First-principles data

At the rSCAN level, lithium thiogallate (LiGaS2) (#160) shows a calculated largest Eg near the Fermi energy of 1.080 eV and a calculated HOMO-LUMO energy gap ΔEHL of 1.080 eV. Experimentally, LiGaS2 (Pna21) has a band gap of 4.15 eV. At the DFT-LDA level, the (110) surface of zinc-blende ZnS (F-43m) (3.9 Å film) shows an electron affinity (EA) of 3.70 eV. In the lab, it shows an electron affinity of 3.8 eV ((110) face, photoemission ionisation energy minus band gap). According to r2SCAN meta-GGA, VWSi4 (C2/m) has a smallest interatomic separation of 2.547 Å. According to rigid-ion Morse (force field), the (001) surface of alpha-cristobalite SiO2 (P41212) (5.3 Å film) has a γ_surf of 2.30 J m⁻². In the lab, SiO2 (amorphous) shows a mean surface energy of 0.259 J/m² (296 K, surface enthalpy, dried precipitated silica gel, heat of solution calorimetry). At the LDA (VWN) level, a neutral C vacancy (Vac_C) in Nb2VCN2 (#139) (calculated in a cell of 30 atoms) shows an electronic density of states near the Fermi level (within about 0.4 eV) of 0.434 states/eV per atom. At the GGA-PBEsol level, the (0001) surface of ilmenite CdSnO3 (R-3) (20.0 Å film) shows a γ_surf of 0.59 J m⁻². According to MACE-MPA-0 (machine-learned potential), a Pt dopant on a Co site (Pt_Co) (12-fold site) in Mn2Co21B6 (#225) (substituted fraction x = 1/21) has a substitutional energy of 0.30 eV. At the vdW-DF-cx level, a TaSiC2(10-10) slab (#186) (13.9 Å thick) shows a calculated bandgap energy of 0.00 eV.